hexagonal HgCdS2 (space group P63mc), lattice fixed to that of HgZnS2 by DFT (PBEsol) → mean distance to the nearest neighbour 2.427 Å, mean distance from the Cd site to its 4 nearest neighbours 2.425 Å
3C-SiC (space group F-43m) by PW91 → volume 10.5 Å³/atom; vs measured: volume 10.35 Å³/atom (diffraction)
AlGaO3 (space group R3c), -2% biaxial strain in the (11-20) plane by DFT (PBEsol) → volume 8.9 Å³/atom
hexagonal Sn3C2Ge (space group P63mc), -2.25% equibiaxial strain in (0001) by r2SCAN meta-GGA → density of states within about 0.4 eV of the Fermi level 0.205 states/eV per atom, energy relative to the unstrained cell 13.10 meV/atom, mean in-plane stress, positive in tension -4.784 GPa
orthorhombic MgZnGeO4 (space group Imma), uniaxial [100] strain of +2% by rigid-ion Morse (force field) → volume 10.4 Å³/atom
cubic TlO4Cl (space group F-43m), -1.5% equibiaxial strain in (001) by HSE06 hybrid DFT → calculated band gap 6.32 eV
tetragonal CdZn4S5 (space group I-4m2) by DFT (PBE) (remark: without LO-TO splitting) → highest zone-center phonon frequency 334 cm-1
Mg2SnBr6, two-dimensional structure, biaxial in-plane strain ε = +0.8% by DFT (PBEsol) → electron affinity 3.44 eV
Sr2MoTiO6 (space group P4/mmm) by PBEsol+U → calculated band gap 0.00 eV
In2Al3AsSb4 (space group Imm2) by DFT (PBE) → calculated smallest direct gap 0.316 eV
hexagonal ZrTi5 (space group P-6m2), under 5 GPa pressure by DFT (PBEsol) → volume 16.9 Å³/atom
GaAl2N2P (space group P21) by PET-OMat-S (machine-learned potential) → bulk modulus 135 GPa
fluorite-type CoSi2 (space group Fm-3m) by PET-OMat-S (machine-learned potential) (remark: without LO-TO splitting) → highest zone-center phonon frequency 342 cm-1
monoclinic SnPtS4 (space group P2/m), -1% equibiaxial strain in (001) by PBE+D3(BJ) (remark: doubtful) → mean electron effective mass 0.46 m_e
CaCu5-type SrCu5, -2% equibiaxial strain in (0001) by PET-OMAD-S (machine-learned potential) (remark: without LO-TO splitting) → highest zone-center phonon frequency 241 cm-1
tetragonal TiNbPt4Al2 (space group P4/mmm) by AM05 → volume 15.0 Å³/atom
trigonal PbGeBr6 (space group P312) by r²SCAN+D3(BJ) → mean electron effective mass 0.92 m_e
tetragonal InPS4 (space group I-4), -0.75% equibiaxial strain in (100) by HSE06@PBE → calculated band gap 3.40 eV; vs measured: unstrained InPS4 (I-4): band gap 3.44 eV
monoclinic Ho18Co5Sn4 (space group Pm) by DFT (PBE) (remark: 4f levels left out) → calculated gap between filled and empty bands at the mesh's k-points, which can be wider than the band gap (0 if under 0.1 eV) 0.00 eV
rhombohedral Sn2GeSi2 (space group R3m) by r2SCAN meta-GGA → formation energy 0.14 eV/atom
monoclinic Ga4SiO8 (space group C2/m) by RPBE (remark: doubtful: it includes the strain energy of another functional's geometry) → formation energy -1.72 eV/atom
tetragonal Mg2HgSn2S5 (space group I4/mmm) by r2SCAN meta-GGA (remark: doubtful) → density of states within about 0.2 eV of the Fermi level 0.170 states/eV per atom
WSeTe, two-dimensional structure by DFT-LDA → calculated smallest direct gap 1.551 eV
tetragonal Fe (space group I4/mmm), -3% equibiaxial strain in (100) by DFT (PBE) → net magnetic moment 0.00 μB/atom; vs measured: Fe (bct, I4/mmm): saturation moment per atom 2.2 μB (40 K, 0.8 nm film on MgO(001), Au capped, polarised neutron reflection)